Zr3Rh2IrSn3 (P-62m)
functional: DFT-r2SCAN
volume: 19.2 Å³/atom

Er2Rh3SiH2 (Cm)
functional: DFT-r2SCAN
volume: 13.6 Å³/atom

NaTlTa2O6 (R-3)
functional: DFT-r2SCAN
volume: 15.3 Å³/atom

Be3SiB2 (Pn-3m), ISPIN = 1
functional: DFT-r2SCAN
volume: 8.5 Å³/atom

CuMg4Ni2O8 (P-1)
functional: DFT-r2SCAN
volume: 9.6 Å³/atom

MgZn3S4 (I-42m)
functional: r²SCANh
volume: 20.3 Å³/atom

La2AgAl (Fm-3m)
functional: DFT-r2SCAN
volume: 28.3 Å³/atom

EuAcBe2Si2 (P63/mmc)
functional: DFT-r2SCAN
volume: 21.0 Å³/atom

VMoN2 (P63/mmc)
functional: DFT-PBE
volume: 9.3 Å³/atom

Sc2MnCo (I4/mmm)
functional: DFT-PBE
volume: 16.4 Å³/atom

Ca5S4Br2 (P-3m1)
functional: r²SCAN+rVV10
volume: 25.2 Å³/atom

V5Pd (F-43m)
functional: DFT-PBE
volume: 14.1 Å³/atom

FeP4 (C2221)
functional: DFT-PBE
volume: 14.2 Å³/atom
measured: volume = 14.13 Å³/atom (diffraction)

K2SnBr6 (Pnnm)
functional: r²SCAN+rVV10
volume: 36.3 Å³/atom

BaSn2P2 (P63/mmc), ISPIN = 1
functional: DFT-r2SCAN
volume: 27.7 Å³/atom

LiMnGeF7 (Pnn2)
functional: r²SCAN+rVV10
volume: 11.4 Å³/atom